We ran MACE-MPA-0 (machine-learned potential) on CuNa3Br4 (P-43m, No. 215) and found that its bulk modulus B0 is 17 GPa.
We ran MACE-MPA-0 (machine-learned potential) on Rb2MoO4 (rubidium molybdate) (C2/m, No. 12) (uniaxially strained by +1% along [100]) and found that its elastic strain energy is 0.188 meV atom⁻¹ and its uniaxial stress σ (positive in tension) is 0.273 GPa.
We ran DFT-PBEsol on MoNb2ZrN4 (P2/m, No. 10) (uniaxially strained by -0.8% along [010]) and found that its mean atomic volume is 10.7 A^3/atom.
When MnBi (manganese bismuth) (P6_3/mmc, No. 194) ((11-20) biaxial strain, ε = -1.5%) is calculated with AM05, the net spin moment is 1.68 μB/atom. Measurements on MnBi (P63/mmc) find a net moment of 2.05 μB/atom (at 5 K, by magnetometry, on a single crystal).
When NiTl2Si2O6 (Fdd2, No. 43) is calculated with PBE+U, the net spin moment is 0.18 μB/atom.
When NaLaZr2O6 (I-42m) is calculated with HSE06@PBE, the calculated energy gap is 5.66 eV.
When a 2D slab of TiHf2S6 is calculated with rev-vdW-DF2, the valence band maximum below the vacuum level is 6.27 eV.
When cubic pyrochlore scandium pyrogermanate ((111) biaxial strain, ε = -0.8%) is calculated with rigid-ion Morse (force field), the mean atomic volume is 10.3 A^3/atom.
We ran GFN1-xTB (tight binding) on WS2 (tungsten disulfide) (P6_3/mmc, No. 194) ((0001) biaxial strain, ε = +2.4%) and found that its lowest ω_opt(Γ) (< 0 if imaginary) is 22.29 cm-1.
We ran DFT-PBE on Ag5MnV (Cm, No. 8) (sheared by +2.25% between the [010] and [001] axes) (remark: not the ground state) and found that its density of states N(E) averaged over approximately EF ± 0.2 eV is 0.753 states/eV per atom, its spin polarization near the Fermi level is 48.45 % and its maximum spin magnetic moment on a single atom is 4.117 Bohr magnetons.
We ran DFT-PBE on Cr2Ru2Al3B2 (P4/mmm) and found that its net spin moment is 0.00 μB/atom.
When ordered W0.5Mo0.5O3 (P4mm, No. 99) ((001) biaxial strain, ε = -2%) is calculated with DFT-PBEsol, the elastic strain energy is 14.91 meV atom⁻¹ and the half-trace of the in-plane stress tensor (compression negative) is -8.168 GPa.
When Mo (molybdenum) (pressurized to 4.5 GPa) is calculated with MEAM (force field), the mean atomic volume is 15.3 A^3/atom. Experimentally, Mo (Im-3m) at ambient pressure has a volume of 15.59 Å³/atom (diffraction).
We ran DFT-PBEsol on SnTiSe4 (Imma, No. 74) ((001) biaxial strain, ε = -2.25%) and found that its longest Sn bond length in the first coordination shell is 2.769 angstrom and its out-of-plane strain ε⊥ for the (001) orientation is 1.825 %.
When cubic barium stannate (uniaxially strained by +0.5% along [001]) is calculated with DFT-PBEsol, the effective mass of electrons is 0.16 m₀. Experimentally, BaSnO3 (cubic perovskite, Pm-3m) has an electron mass of 0.19 m_e (film, 1.6e+19 carriers per cm³, n-type, at or below this carrier density).
We ran GFN1-xTB (tight binding) on a 2D slab of C (carbon) (+3% uniaxial strain along the shortest lattice vector) and found that its elastic strain energy is 24.14 meV atom⁻¹ and its uniaxial stress (tension positive) is 9.682 N/m.
We ran DFT-PBE on marcasite-type nickel diantimonide ((001) biaxial strain, ε = -2.4%) and found that its density of states N(E) averaged over approximately EF ± 0.2 eV is 0.403 states/eV per atom and its half-trace of the in-plane stress tensor (compression negative) is -4.449 GPa.
When Co3Mo (P-6m2, No. 187) is calculated with DFT-PBE, the calculated energy gap is 0.00 eV.
When HgCuPt2 (Fm-3m, No. 225) is calculated with DFT-PBEsol, the ΔEf is 0.03 eV/atom.
We ran DFT-PBE on ordered Mg0.5Hg0.5S0.75Se0.25 (R3m, No. 160) (lattice fixed to that of Cd2Hg2S3Se) and found that its mean nearest-neighbour distance is 2.565 angstrom and its mean bond length between the Mg site and its 4 nearest neighbours is 2.574 angstrom.
When CaCO3 (calcium carbonate) (Pnma, No. 62) ((010) biaxial strain, ε∥ = +2%, ε⊥ = 0) is calculated with DFT-PBE (remark: doubtful), the hole conductivity effective mass (directional harmonic mean) is 3.013 m₀.
When NbBa2BiO6 (P4/mmm, No. 123) is calculated with SevenNet-l3i5 (machine-learned potential), the ΔEf is -2.30 eV/atom.
We ran PBE+U on CrPdBa3O6 (C2/c, No. 15) and found that its net spin moment is 0.00 μB/atom.
We ran DFT-r2SCAN on elpasolite cesium sodium yttrium fluoride (Fm-3m, No. 225) and found that its effective mass of electrons is 0.47 m₀.